When K$_4$HI$_3$ (space group P4/mmm, No. 123) is calculated with SevenNet-0 (machine-learned potential) (remark: without LO-TO splitting), the top optical phonon is 292 cm-1. When LuNbO$_4$ (lutetium niobate) (space group P-4m2, No. 115) is calculated with DFT-PBEsol (remark: without LO-TO splitting), the top optical phonon is 643 cm-1. We ran GFN1-xTB (tight binding) on In5NAs4 (space group R3m) (remark: without LO-TO splitting) and found that its top optical phonon is 431 cm-1. When chalcopyrite zinc germanium arsenide (space group I-42d, No. 122) (ε_[001] = -1%, uniaxial) is calculated with CHGNet 0.3.0 (machine-learned potential) (remark: without LO-TO splitting), the top optical phonon is 174 cm-1. As measured, unstrained ZnGeAs2 (I-42d) has a highest zone-centre phonon of 276 cm⁻¹ (room-temperature micro-Raman). We ran MACE-MPA-0+D3(BJ) (machine-learned potential) on Cs$_2$BaPbBr$_6$ (space group P4/mmm, No. 123) (remark: without LO-TO splitting) and found that its top optical phonon is 176 cm-1. When a sheet of SnO2 is calculated with DFT-r2SCAN (remark: without LO-TO splitting), the top optical phonon is 561 cm-1. We ran DFT-PBE on SiO$_2$ (silica) (space group C2, No. 5) (remark: without LO-TO splitting) and found that its top optical phonon is 1165 cm-1. In experiments on SiO2 (rutile (stishovite), P42/mnm), the highest zone-centre phonon is 967 cm⁻¹ (Raman scattering). We ran DFT-PBE on byströmite (magnesium antimonate) (-1.5% (001) biaxial strain) (remark: without LO-TO splitting) and found that its top optical phonon is 772 cm-1.